First-principles data

Formula; Symmetry; Case; Functional; Remark; ΔHf [eV atom⁻¹]; experimental value
AgGaHf₂O₆; #123; -; PBEsol; -; -2.05; -
Mg₂Lu; #194; -; WC; -; 0.04; -
CaMgS₂; #227; -; PET-MAD-S 1.6 (machine-learned potential); -; -2.08; -
SrZnOTe; #63; -; PBEsol; -; -1.38; -
TeO2; P212121; -; PBE+D3(BJ); doubtful: it includes the strain energy of another functional's geometry; -1.08; TeO2 (P43212): formation enthalpy -322.7 kJ/mol, or -1.115 eV/atom (298.15 K)
TiPd austenite; -; -; r2SCAN; doubtful: it includes the strain energy of another functional's geometry; -0.47; -
HfCl₃; #12; -; LDA; doubtful: it includes the strain energy of another functional's geometry; -1.90; HfCl3 (phase not stated): formation enthalpy -778 kJ/mol
Mn₂Fe₃Ni₃; #25; -; PBEsol; doubtful; -0.01; -
K2LiOs2O6; R-3; -; AM05; -; -1.33; -
ordered Sn₀.₂₅Ge₀.₇₅Se; #6; -; rSCAN; doubtful: it includes the strain energy of another functional's geometry; -0.24; -
PtNiAl3; P3m1; -; SCAN; doubtful: it includes the strain energy of another functional's geometry; -1.01; -
GaSbSe₃; #71; -; MACE-MPA-0 (machine-learned potential); -; -0.17; -
β-MgPd₃; #221; -; PBE+SOC; doubtful: it includes the strain energy of another functional's geometry; -0.48; -
ordered MgS₀.₂₅Se₀.₂₅Te₀.₅; #39; -; LDA; -; -1.04; -
ordered Na₀.₅Li₀.₅YSe₂; #8; -; SevenNet-l3i5 (machine-learned potential); -; -1.68; -
Nb2TiPdSi4; Pm; -; PET-OMat-S (machine-learned potential); -; -0.46; -
Ta₆CN₂; #149; -; LDA; -; -1.03; -
ordered Sn₀.₁Si₀.₄Ge₀.₅; #8; -; PET-OMat-S (machine-learned potential); -; 0.05; -
TiSnO; #156; -; WC; doubtful: it includes the strain energy of another functional's geometry; -1.53; -
Zn₄ZrP₂As₂; #123; -; PBE; doubtful: it includes the strain energy of another functional's geometry; -0.22; -
NiCl₂; -; 2D sheet; PBEsol; -; -0.67; -
rhombohedral GeSe; #160; -; PET-OMat-S (machine-learned potential); doubtful: it includes the strain energy of another functional's geometry; -0.23; GeSe (Pnma): formation enthalpy -50.3 kJ/mol (298.15 K)
Be₃ZnS₂Te₂; #160; -; PBEsol+D3(BJ); -; -0.58; -
K4Pd3AuPb4; C222; -; SevenNet-0 (machine-learned potential); -; -0.22; -
SrZrC₂I₂; #8; -; PBE+D3(BJ); -; -0.80; -
RbVCrO6; Imma; -; LDA; -; -2.24; -
ordered Sn₀.₅Si₀.₅O₂; #187; -; r2SCAN; -; -2.15; -
Li6WO6; R-3; -; PBEsol; -; -2.09; -
Pb3ZrTi2O9; Cmmm; -; LDA; doubtful: it includes the strain energy of another functional's geometry; -2.64; -
Co₂AgAl₃; #8; -; WC; doubtful: it includes the strain energy of another functional's geometry; -0.24; -
ZrMoN₂; #164; -; rev-vdW-DF2; -; -1.03; -
In4PSb3; P-4m2; -; LDA; -; -0.11; -